Simulation summary

r²SCAN run on B2 TiOs (Pm-3m) (remark: metallic, and in good metals electrons carry most of the heat) finished: Wiedemann–Franz electronic thermal conductivity at 300 K = 170 W/m-K, Pugh's ratio B/G = 1.80, longitudinal speed of sound = 5.83 km/s, vt = 3.30 km/s, mean acoustic wave velocity = 3.67 km/s, Debye temperature (ΘD) = 446 K, lower limit of lattice thermal conductivity = 1.2 W/m-K
r²SCAN run on VAu2 (Immm) (remark: metallic, and in good metals electrons carry most of the heat) finished: electronic thermal conductivity at 300 K from the Wiedemann–Franz law (PBEsol) = 18 W/m-K, Pugh's ratio B/G = 3.30, longitudinal speed of sound = 3.67 km/s, vt = 1.71 km/s, mean acoustic wave velocity = 1.92 km/s, Debye temperature (ΘD) = 224 K, lower limit of lattice thermal conductivity = 0.60 W/m-K
r²SCAN run on Ba4Nb14O23 (Cmmm) (remark: metallic, and in good metals electrons carry most of the heat) finished: electronic thermal conductivity at 300 K from the Wiedemann–Franz law (PBEsol) = 10 W/m-K, Pugh's ratio B/G = 1.85, longitudinal speed of sound = 6.76 km/s, vt = 3.79 km/s, mean acoustic wave velocity = 4.22 km/s, Debye temperature (ΘD) = 532 K, lower limit of lattice thermal conductivity = 1.4 W/m-K
r²SCAN run on rocksalt LaO (remark: metallic, and in good metals electrons carry most of the heat) finished: electronic thermal conductivity at 300 K from the Wiedemann–Franz law (PBEsol) = 48 W/m-K, Pugh's ratio B/G = 2.05, longitudinal speed of sound = 5.43 km/s, vt = 2.96 km/s, mean acoustic wave velocity = 3.30 km/s, Debye temperature (ΘD) = 381 K, lower limit of lattice thermal conductivity = 0.95 W/m-K; vs observed: Debye temperature 305 K (polycrystal, calorimetric, normal-state heat capacity)
r²SCAN run on RhRuTiMg (F-43m) (remark: metallic, and in good metals electrons carry most of the heat) finished: Wiedemann–Franz electronic thermal conductivity at 300 K = 65 W/m-K, Pugh's ratio B/G = 2.24, longitudinal speed of sound = 6.02 km/s, vt = 3.18 km/s, mean acoustic wave velocity = 3.56 km/s, Debye temperature (ΘD) = 435 K, lower limit of lattice thermal conductivity = 1.2 W/m-K
r²SCAN run on Nb3Mo2Rh (P4/mmm) (remark: metallic, and in good metals electrons carry most of the heat) finished: Wiedemann–Franz electronic thermal conductivity at 300 K = 32 W/m-K, Pugh's ratio B/G = 3.28, longitudinal speed of sound = 5.74 km/s, vt = 2.67 km/s, mean acoustic wave velocity = 3.01 km/s, Debye temperature (ΘD) = 352 K, lower limit of lattice thermal conductivity = 0.95 W/m-K
r²SCAN run on Ga2CaSrSi2 (P63/mmc) (remark: metallic, and in good metals electrons carry most of the heat) finished: Wiedemann–Franz electronic thermal conductivity at 300 K = 6.4 W/m-K, Pugh's ratio B/G = 1.29, longitudinal speed of sound = 5.40 km/s, vt = 3.34 km/s, mean acoustic wave velocity = 3.68 km/s, Debye temperature (ΘD) = 387 K, lower limit of lattice thermal conductivity = 0.84 W/m-K
r²SCAN run on AlIn2Ti3 (P4/mmm) (remark: metallic, and in good metals electrons carry most of the heat) finished: Wiedemann–Franz electronic thermal conductivity at 300 K = 33 W/m-K, Pugh's ratio B/G = 1.56, longitudinal speed of sound = 5.72 km/s, vt = 3.36 km/s, mean acoustic wave velocity = 3.73 km/s, Debye temperature (ΘD) = 423 K, lower limit of lattice thermal conductivity = 1.0 W/m-K
r²SCAN run on Cu4Zr3Si2 (P-62m) (remark: metallic, and in good metals electrons carry most of the heat) finished: Wiedemann–Franz electronic thermal conductivity at 300 K = 9.7 W/m-K, Pugh's ratio B/G = 1.79, longitudinal speed of sound = 6.12 km/s, vt = 3.46 km/s, mean acoustic wave velocity = 3.85 km/s, Debye temperature (ΘD) = 460 K, lower limit of lattice thermal conductivity = 1.2 W/m-K
r²SCAN run on InMoHf2 (P4/mmm) (remark: metallic, and in good metals electrons carry most of the heat) finished: Wiedemann–Franz electronic thermal conductivity at 300 K = 24 W/m-K, Pugh's ratio B/G = 2.18, longitudinal speed of sound = 4.25 km/s, vt = 2.27 km/s, mean acoustic wave velocity = 2.53 km/s, Debye temperature (ΘD) = 278 K, lower limit of lattice thermal conductivity = 0.66 W/m-K
r²SCAN run on Ti4C3O (Cmmm) (remark: metallic, and in good metals electrons carry most of the heat) finished: Wiedemann–Franz electronic thermal conductivity at 300 K = 45 W/m-K, Pugh's ratio B/G = 1.37, longitudinal speed of sound = 10.0 km/s, vt = 6.11 km/s, mean acoustic wave velocity = 6.75 km/s, Debye temperature (ΘD) = 933 K, lower limit of lattice thermal conductivity = 2.7 W/m-K
r²SCAN run on GaV2C (R-3m) (remark: metallic, and in good metals electrons carry most of the heat) finished: Wiedemann–Franz electronic thermal conductivity at 300 K = 30 W/m-K, Pugh's ratio B/G = 1.72, longitudinal speed of sound = 6.82 km/s, vt = 3.90 km/s, mean acoustic wave velocity = 4.34 km/s, Debye temperature (ΘD) = 565 K, lower limit of lattice thermal conductivity = 1.6 W/m-K